Simulation summary

GGA-PBE run on GaInSc₂O₆ [R3] finished: lowest optical phonon at the zone centre (negative if imaginary) = 141.0 cm⁻¹
r²SCAN run on antifluorite potassium selenide [Fm3̄m] finished: calculated band gap = 2.5 eV
HSEsol run on ScRbO₂ [P6₃/mmc], (0001) plane strained biaxially by -4.5%, remaining dimensions unchanged finished: calculated band gap = 5.0 eV
GGA-PBE run on TaLi₂Te₂ [P4̄m2], constrained to the Li₂VTe₂ lattice finished: density of states within about 0.2 eV of the Fermi level = 1.245 states/eV per atom
GGA-PBEsol run on InAlP2 [P-4m2], +2% biaxial strain in the (001) plane, other dimensions held finished: energy relative to the unstrained cell = 9.332 meV/atom, mean in-plane stress, positive in tension = 3.153 GPa
GGA-PBEsol run on yttrium niobate (YNbO₄) [P4̄m2] finished: hole mass (harmonic mean over directions) = 1.439 m_e
GGA-PBE run on Cd5Se2Te3 [I-4m2], at 3 GPa finished: lattice constant a = 4.481 Å, lattice constant c = 31.29 Å, density = 5.829 g/cm³, mean distance to the nearest neighbour = 2.721 Å, shortest distance from Cd to its first shell of neighbours = 2.652 Å, longest distance from Cd to its first shell of neighbours = 2.790 Å
rev-vdW-DF2 run on CrBr3 [R-3], -0.5% uniaxial strain along [1-100] finished: lattice constant a = 6.300 Å, lattice constant c = 18.23 Å, density = 4.622 g/cm³, mean distance to the nearest neighbour = 2.501 Å, shortest distance from Br to its first shell of neighbours = 2.501 Å, longest distance from Br to its first shell of neighbours = 2.505 Å [experiment: unstrained CrBr3 (R-3): density 4.6 g/cm³; unstrained CrBr3 (rhombohedral BiI3-type, R-3): a = 6.302 Å]
LDA run on tantalum pentoxide (Ta₂O₅) [I4/mmm] finished: density = 5.629 g/cm³, mean distance to the nearest neighbour = 1.900 Å, lattice constant a = 5.222 Å, lattice constant c = 9.562 Å, shortest distance from Ta to another atom = 1.878 Å [experiment: Ta2O5 (phase not stated): density 8.2 g/cm³ (given as specific gravity)]
r²SCAN run on Pd [Fm-3m] finished: volume = 15 Å³/atom [experiment: volume 14.75 Å³/atom (diffraction)]
HSE06+D3(BJ) run on Au₂AgN [P4/mmm], (001)-plane biaxial strain: -1% finished: calculated band gap = 0.5 eV
PBEsol+U run on MnNa₂Cl₄ [Pbam], FM ordering finished: magnetic moment = 0.7 μB/atom
GGA-PBE run on AlGaO₃ [Cm], (100) plane strained biaxially by +1.5%, remaining dimensions unchanged finished: electron effective mass = 0.31 m_e
rSCAN run on CoVSi [F4̄3m] finished: formation energy = -0.5 eV/atom
PET-OMAD-S (machine-learned potential) run on platinum monogermanide (PtGe) [F4̄3m] finished: volume = 21 Å³/atom [experiment: PtGe (Pnma): volume 16.08 Å³/atom (diffraction)]
WC run on In₂SbAs [P4̄m2], uniaxial strain ∥ [001]: +3% finished: energy relative to the unstrained cell = 3.698 meV/atom, uniaxial stress, positive in tension = 1.285 GPa